DFT results

GeP3 (#166) by GGA-PBEsol -> enthalpy of formation -0.05 eV/atom
CaAl2Si2 (P-3m1) by AM05 -> enthalpy of formation -0.29 eV/atom
Al3PN2 (#36) by GGA-PBEsol -> enthalpy of formation -1.08 eV/atom
Sr2Bi intermetallic (#139) by revTPSS -> enthalpy of formation -0.81 eV/atom
TiSnS4 (titanium tin sulfide) (#82) by AM05 -> enthalpy of formation -0.67 eV/atom
AgBiS2 (silver bismuth sulfide) (#166) by GGA-PBEsol -> enthalpy of formation -0.26 eV/atom; vs experiment: AgBiS2 (phase not stated): formation enthalpy = -118.6 kJ/mol (298 K, EMF)
Mg4Rh3Au intermetallic (#229) by GGA-PBEsol -> enthalpy of formation -0.48 eV/atom
Pb3CdSe4 (lead cadmium selenide) (#166) by GGA-PBEsol -> enthalpy of formation -0.52 eV/atom
Al3PSb2 (#119) by PET-OMAD-S (machine-learned potential) -> enthalpy of formation -0.22 eV/atom
LaZn5 intermetallic (#191) by PBEsol+D3(BJ) -> enthalpy of formation -0.31 eV/atom; vs experiment: formation enthalpy = -188 kJ/mol (give or take 0.039, at 298 K, by solution calorimetry in tin)
parascandolaite (KMgF3) by GGA-PBEsol -> enthalpy of formation -3.29 eV/atom
SrAs2O6 (P-31m) by GGA-PBEsol -> enthalpy of formation -1.90 eV/atom
ordered HgS0.5Se0.5 (#156) by PET-OMAD-S (machine-learned potential) -> enthalpy of formation -0.19 eV/atom
CuRu3 (P4/mmm) by GGA-PBEsol -> enthalpy of formation 0.24 eV/atom
alpha-MoB2 (#191) by rSCAN (remark: doubtful: it includes the strain energy of another functional's geometry) -> enthalpy of formation -0.30 eV/atom; vs experiment: formation enthalpy = -96.3 kJ/mol, or -0.333 eV/atom (hexagonal, 298 K)
Hf2TaC2N (#156) by GGA-PBEsol -> enthalpy of formation -1.16 eV/atom
CaSi2 (calcium silicide) (#225) by vdW-DF-C09 -> enthalpy of formation 0.36 eV/atom; vs experiment: CaSi2 (R-3m): formation enthalpy = -113 kJ/mol (give or take 0.017, at 298 K, from vapour pressures by Knudsen effusion)
TiTaAl2 (P4/mmm) by r2SCAN meta-GGA -> enthalpy of formation -0.37 eV/atom
ordered CdSe0.75S0.25 (#215) by GGA-PBE -> enthalpy of formation -0.62 eV/atom
RbICl2 (#166) by r2SCAN meta-GGA -> enthalpy of formation -1.30 eV/atom; vs experiment: RbICl2 (Pnma): formation enthalpy = -491.3 kJ/mol (powder, reaction calorimetry with aqueous silver nitrate)
Rh4AlZn3 (Im-3m) by GGA-PBEsol -> enthalpy of formation -0.57 eV/atom
KBiS2 (potassium bismuth sulfide) (#166) by WC (remark: doubtful: it includes the strain energy of another functional's geometry) -> enthalpy of formation -0.83 eV/atom
TiTa2NbC4 (titanium tantalum niobium carbide) (#119) by PET-OMAD-S (machine-learned potential) -> enthalpy of formation -0.78 eV/atom
MoRu2Al intermetallic (#225) by GGA-PBEsol -> enthalpy of formation -0.29 eV/atom
TaMo2 (I4/mmm) by MACE-MPA-0 (machine-learned potential) -> enthalpy of formation -0.16 eV/atom
SiGe (P-6m2) by MS2 -> enthalpy of formation 0.04 eV/atom
ZnMg2N2 (zinc magnesium nitride) (#164) by PET-OMat-S (machine-learned potential) -> enthalpy of formation -0.31 eV/atom
B3N2As (#119) by GGA-PBE -> enthalpy of formation -0.18 eV/atom
TaCo2Al intermetallic (#123) by r2SCAN meta-GGA -> enthalpy of formation -0.30 eV/atom
In2BP3 (#119) by PET-OMat-S (machine-learned potential) -> enthalpy of formation 0.05 eV/atom
TaNbW2 (P4/mmm) by MACE-MPA-0 (machine-learned potential) -> enthalpy of formation -0.07 eV/atom
NbMoRhAl intermetallic (#99) by r2SCAN meta-GGA -> enthalpy of formation -0.40 eV/atom